Calculated properties

- Mg$_2$SrN$_2$ in P4mm, Cu substituting for Mg (CuMg), 12.5% Cu: PBEsol+D3(BJ) calculated widest gap near the Fermi level 0.564 eV, calculated gap between filled and empty levels 0.000 eV
- AlInScN$_3$ in P2/m: r2SCAN calculated widest gap near the Fermi level 1.775 eV, calculated gap between filled and empty levels 1.775 eV
- NbRb$_2$SeCl$_5$ in I4mm: r2SCAN calculated widest gap near the Fermi level 1.808 eV, calculated gap between filled and empty levels 1.808 eV
- Tl$_3$ClBr$_2$ in C2/m: HSE06 calculated widest gap near the Fermi level 3.074 eV, calculated gap between filled and empty levels 3.074 eV
- Ga3Al4P6As in R3m, Ge substituting for Ga (next to 4 P), 1 in 9: LDA calculated widest gap near the Fermi level 0.696 eV, calculated gap between filled and empty levels 0.000 eV
- Al5P2As3 in C2, Se substituting for As (site 1 of 2), 5.56% Se: HSE06 (remark: doubtful: differences from other cells or methods may come from unequal k-meshes, smearings or other settings) calculated widest gap near the Fermi level 2.063 eV
- 2H-AlCuO$_2$ in P6$_3$/mmc, Ge substituting for Cu (GeCu), 1 in 8: HSE06 calculated widest gap near the Fermi level 0.857 eV, calculated gap between filled and empty levels 0.000 eV
- SnGe3O8 in Pmmm, Si substituting for Ge (site 3 of 3), 1 in 9: r2SCAN+D3(BJ)-ATM calculated widest gap near the Fermi level 2.171 eV, calculated gap between filled and empty levels 2.171 eV
- Cs$_2$TeI$_4$ in I4/mmm: RS-DDH calculated widest gap near the Fermi level 3.348 eV, calculated gap between filled and empty levels 3.348 eV
- pyroxene-type GaBiO$_3$: PBEsol0 calculated widest gap near the Fermi level 3.751 eV, calculated gap between filled and empty levels 3.751 eV
- SnZrBa$_2$O$_6$ in P4/mmm: DSH calculated widest gap near the Fermi level 6.373 eV, calculated gap between filled and empty levels 6.373 eV [measured: BaZr0.5Sn0.5O3 (alloy, Pm-3m): band gap = 4.2 eV (UV-vis diffuse reflectance at room temperature)]
- Sc$_5$YN$_6$ in P4/mmm, neutral vacancy on the N sublattice (VN) (site 3 of 4), 48-atom cell: HSE06 calculated widest gap near the Fermi level 0.309 eV, calculated gap between filled and empty levels 0.000 eV
- SnIrMnTi in F$\bar{4}$3m: r2SCAN-L calculated widest gap near the Fermi level 0.396 eV, calculated gap between filled and empty levels 0.396 eV
- Al$_2$GaP$_3$ in P6$_3$mc: HSE06 calculated widest gap near the Fermi level 2.270 eV, calculated gap between filled and empty levels 2.270 eV
- MgLiH$_3$ in R$\bar{3}$, Co substituting for Li (CoLi), 1 in 8: HSE06 calculated widest gap near the Fermi level 3.243 eV, calculated gap between filled and empty levels 3.243 eV, net spin moment of the cell 2 μB, largest spin moment on one atom 1.797 μB
- Sr$_4$OCl$_6$ in P6$_3$mc, neutral interstitial He (He$_{\mathrm{i}}$), 44-atom cell: r2SCAN+D4 calculated widest gap near the Fermi level 5.455 eV, calculated gap between filled and empty levels 5.455 eV
- CrLiCs$_2$I$_6$ in P$\bar{3}$m1, neutral vacancy on the Cs sublattice (VCs), 30-atom cell: DD-r2SCANH (remark: doubtful: the k-mesh, or the interpolation on it, may be too coarse) calculated widest gap near the Fermi level 1.920 eV
- scheelite-type MoBaO$_4$, Sr substituting for Ba (SrBa), 25% Sr: DD-RSH-CAM calculated widest gap near the Fermi level 7.542 eV, calculated gap between filled and empty levels 7.542 eV [measured: undoped MoBaO4 (scheelite, I41/a): optical gap = 4.47 eV (powder, ball-milled 30 min at 850 rpm, crystallite size 27 nm, UV-Vis absorption)]
- orthorhombic InLaO$_3$, Ge substituting for In (GeIn), 1 in 8: r2SCAN calculated widest gap near the Fermi level 3.211 eV, calculated gap between filled and empty levels 0.000 eV
- CuLa$_3$SiSe$_7$ in P6$_3$: r2SCAN calculated widest gap near the Fermi level 1.817 eV, calculated gap between filled and empty levels 1.817 eV
- ordered GaSe$_{0.375}$S$_{0.625}$ in P1, neutral S antisite on the Se site (SSe) (site 1 of 3), 32-atom cell: PBE0 calculated widest gap near the Fermi level 2.850 eV, calculated gap between filled and empty levels 2.850 eV
- ZnCd$_2$Se$_3$ in P31m, S substituting for Se (SSe) (next to 3 Cd and 1 Zn), 1 in 18: DSH calculated widest gap near the Fermi level 2.306 eV, calculated gap between filled and empty levels 2.306 eV [measured: undoped ZnCd2Se3 (alloy, P63mc): band gap = 1.99 eV (295 K, photoluminescence)]
- γ-Ta$_2$Ba$_4$O$_9$ in P6$_3$/m, Ca substituting for Ba (CaBa) (site 3 of 3), 1 in 8: PBE0 calculated widest gap near the Fermi level 6.185 eV, calculated gap between filled and empty levels 6.185 eV
- SrSbAsO$_6$ in P312, neutral interstitial Cu (Cu$_{\mathrm{i}}$), 27-atom cell: r2SCAN+rVV10 calculated widest gap near the Fermi level 1.840 eV, calculated gap between filled and empty levels 0.000 eV